First-principles data

When BiRuO4 in P21/c is calculated with r2SCAN meta-GGA, the energy of formation is -1.2 eV per atom.
We ran DFT (PBEsol) on Nb5Pd4P4 in I4/m and found that its volume is 15 Å³ per atom. When it is measured, the volume is 14.86 Å³/atom (295 K, diffraction).
We ran HSE06 hybrid DFT on As4 Se8 Si1 in P-1, No. 2 and found that its theoretical least direct gap is 1.74 eV.
We ran r2SCAN meta-GGA on W2AlSi3 (tungsten aluminum silicide) in P4mm, No. 99 and found that its bulk modulus is 217 GPa.
We ran r2SCAN+DMFT at 600 K with a fixed double counting, paramagnetic on B20 MnSi in P213 (double counting: fixed, kelvin: 600) and found that its paramagnet's gap by DMFT is 0.0 eV. When MnSi (P213) is measured, the band gap is 0 eV (a metal, no gap).
When the (112) surface of Ag2BeSnS4 in I-42m is calculated with r2SCAN+rVV10 (remark: may be polar), the surface energy is 0.6 J/m².
We ran r2SCAN meta-GGA on a (11-23)-oriented surface of Ti3N (titanium nitride) in R-3c, No. 167 and found that its surface energy is 2.2 J/m².
We ran r2SCAN meta-GGA on delta′-SrSiO3 in P2_1/c, No. 14 and found that its density is 3.98 g/cm³, its energy above competing phases is 26 meV/atom and its cohesive energy is 6.24 eV/atom. In the lab, SrSiO3 (monoclinic, C2/c) shows a density of 3.65 g/cm³.
We ran r2SCAN meta-GGA on the (151) surface of Nb2Al3 in Fdd2 and found that its surface energy is 2.0 J/m².
When a (010)-oriented surface of wolframite InNbO4 is calculated with the study of adsorption in HSE06 (starting from r2SCAN+rVV10's structures), the adsorption energy of CO by HSE06 is -0.26 eV.
When P in an interstitial position (P_i) in TaV2C2 (tantalum vanadium carbide) in R-3m, No. 166 is calculated with r2SCAN meta-GGA, the binding energy of one added P atom is -0.80 eV, the volume that one added P atom takes up is 12.1 Å³ and the change of the cell's net moment with one P atom added is 0.00 μB.
When NaYbS2 (sodium ytterbium sulfide) in R-3m, No. 166 is calculated with r2SCAN+rVV10, the net moment is 0.0 μB per atom. Experiment gives it a saturation moment per atom of 0.4 μB (in a saturating field, in the basal plane, high-field magnetization).